Calculated properties

1. tetragonal Ca2CuIn (No. 140): DFT-r2SCAN formation energy from the elements -0.3 eV per atom
2. LaGa3O6 (R3): DFT-r2SCAN formation energy from the elements -2.3 eV per atom
3. CaI2 (P42/mnm): r2SCAN+rVV10 magnetization M 0.0 μB/atom
4. rhombohedral NiCr2ReO6 (No. 148): r2SCAN+U theoretical density 6.74 g/cc, ΔE vs. competing phases 141 meV atom⁻¹
5. tetragonal Cs2KMg3P3 (No. 129): DFT-HSE06 calculated Eg^dir 2.02 eV, calculated band gap with SOC 2.00 eV
6. rhombohedral Be19B2C9(0001) slab (No. 160): DFT-r2SCAN specific surface energy 1.4 J m⁻²
7. monoclinic OsSb2O6 (No. 15): DFT-r2SCAN bulk modulus B0 99 GPa
8. monoclinic BaMoS3 (No. 12): DFT-r2SCAN volume 25 Å3/atom
9. tetragonal Cu2SiO4 (No. 88): DFT-r2SCAN magnetization M 0.0 μB/atom
10. hexagonal iron(II) selenide (No. 194): DFT-r2SCAN theoretical density 6.33 g/cc, ΔE vs. competing phases 152 meV atom⁻¹, cohesive energy Ec 3.86 eV per atom [lab value: density 6.7 g/cm³ (hexagonal, 298 K); FeSe (P4/nmm): cohesive energy 707 kJ/mol (heats of formation)]
11. Y4AgGa3 (C2/m): DFT-r2SCAN formation energy from the elements -0.6 eV per atom
12. monoclinic K2Ba4Hf4RuOsO18 (No. 10): DFT-r2SCAN theoretical density 7.74 g/cc, ΔE vs. competing phases -6 meV atom⁻¹, cohesive energy Ec 6.29 eV per atom
13. orthorhombic CsAuHg(110) slab (No. 62): DFT-r2SCAN specific surface energy 0.2 J m⁻²
14. rhombohedral MnFeGa2 (No. 166): DFT-r2SCAN formation energy from the elements -0.1 eV per atom
15. LaNb3Ga2B4 (Pmmm): DFT-r2SCAN formation energy from the elements -0.6 eV per atom
16. α-PbO (P4/nmm): r2SCAN+rVV10 formation energy from the elements -1.3 eV per atom [lab value: formation enthalpy -219.2 kJ/mol (litharge, tetragonal, B10 type, 298 K)]
17. CoAlCrBSe6 (C2/m): r2SCAN+rVV10 theoretical density 5.39 g/cc, ΔE vs. competing phases 100 meV atom⁻¹, cohesive energy Ec 4.02 eV per atom, electronic density of states at the Fermi level N(EF) 0.41 per eV per atom
18. tetragonal CoPt4Be3 (No. 123): DFT-r2SCAN volume 12 Å3/atom
19. Ca2Mn3O8 (C2/m): a Pourbaix diagram (r2SCAN+U, with tabulated energies of ions and oxides) max. dissolved or volatilized atom fraction (O and H not counted, pH 14, E = 0.6 to 1.5 V) 100 %, volume of O-bearing solid corrosion products normalised to the parent volume where the parent is least stable in the 0.6 to 1.5 V window at pH 14 0.00, maximum Pourbaix decomposition energy at pH 14 from 0.6 to 1.5 V 0.10 eV per atom
20. monoclinic PtIrBr7 (No. 14): PET-MAD, harmonic, on a structure that the potential relaxed and DFT didn't MLIP-predicted lowest ω_opt(Γ) (< 0 if imaginary) 30 1/cm, highest Γ-point phonon frequency without LO-TO splitting (machine-learning potential) 237 1/cm, lowest cell-doubling zone-boundary phonon frequency (MLIP, imaginary modes shown as negative) 15 1/cm, most negative phonon frequency (MLIP, 0 if no imaginary modes) 0 1/cm, highest phonon wavenumber calculated with a machine-learning force field 239 1/cm, MLIP-predicted mean phonon wavenumber 132 1/cm
21. monoclinic CoSnF4 (No. 14): r2SCAN+U+rVV10 calculated Eg^dir 3.53 eV
22. monoclinic iron(III) oxide (No. 12): r2SCAN+U+rVV10 volume 11 Å3/atom [lab value: Fe2O3 (R-3c): volume 10.06 Å³/atom (diffraction)]
23. ZnSeF6 (P-1): r2SCAN+rVV10 volume 14 Å3/atom
24. orthorhombic CrV2O3F3 (No. 31): r2SCAN+U formation energy from the elements -2.8 eV per atom
25. hexagonal TcAlC2(10-13) slab (No. 194): DFT-r2SCAN work function Φ 4.5 eV
26. Mg3W7N12 (R-3): DFT-r2SCAN formation energy from the elements -0.8 eV per atom
27. cubic Fe2RuPd(331) slab (No. 225): DFT-r2SCAN specific surface energy 2.3 J m⁻²
28. Zn2NCl (Pna21): DFT-HSE06 formation energy from the elements -0.6 eV per atom
29. monoclinic MgSi2Se5 (No. 12): r2SCAN+rVV10 formation energy from the elements -0.7 eV per atom
30. trigonal Li2CoN (No. 164): DFT-r2SCAN bulk modulus B0 76 GPa
31. Cu2FeF6 (P-1): r2SCAN+U volume 12 Å3/atom
32. monoclinic NiPtGeO5 (No. 14): r2SCAN+U formation energy from the elements -1.3 eV per atom